Formula  Symmetry  System  Theory  Remark  Result  expt.
NaGaTe₂  I4/mcm  -  GGA-PBEsol  -  a 8.084 angstrom; c-axis length 6.745 angstrom; calculated density 5.242 g/cc; average distance from each atom to its closest neighbor 2.832 angstrom  a = 8.22 Å
SrTiGeO<sub>5</sub>  P2<sub>1</sub>/c  -2.4% biaxial strain in the (001) plane  rigid-ion Morse (force field)  doubtful  volume per atom 12.7 Å3/atom  unstrained SrTiGeO5 (P21/c): volume = 12.75 Å³/atom (diffraction)
W2ReMoO8  -  sheet, -0.75% biaxial strain in its plane  GGA-PBEsol  -  work function φ 4.84 eV  -
Au-Ag compound Au<sub>7</sub>Ag  Pmmm  -0.75% uniaxial strain along [001]  EAM (force field)  -  volume per atom 16.9 Å3/atom  -